Computed values

At the GGA-PBEsol level, Ru2VO6 (ruthenium vanadium oxide) (Cmmm, #65) shows a V/N of 10.0 Å3/atom.
At the HSE level, the Nb-Au compound Nb3Au (Pm-3n, #223) (-3.6% biaxial strain in the (001) plane) shows a computed bandgap energy of 0.00 eV. In the lab, unstrained Nb3Au (Pm-3n) shows a band gap of 0 eV (a metal, no gap).
According to LDA, UCoP2 (uranium cobalt phosphide) (P4/nmm, #129) has a net magnetic moment μ of 0.27 μ_B/atom.
At the SevenNet-l3i5 (machine-learned potential) level, Nb3Co2NiSi3 (niobium cobalt nickel silicide) (P3m1, #156) shows an E_form of -0.33 eV atom⁻¹.
At the MACE-MPA-0 (machine-learned potential) level, MgCo2AsP (I4mm) shows a lowest zone-centre optic mode frequency (negative when imaginary) of 104.5 cm⁻¹.
At the HSE level, Sc4SnBiTe2 (scandium tin bismuth telluride) (P2/m, #10) shows a D(E) averaged from about 0.2 eV below to about 0.2 eV above E_F of 0.284 states/eV per atom.
According to r²SCAN, cubic Hf3N4 (+2.4% uniaxial strain along [111], other dimensions held) has an effective mass of electrons of 0.41 m₀.
At the AK13 level, CsNa2TaSe4 (I-42m) shows a computed bandgap energy of 2.88 eV.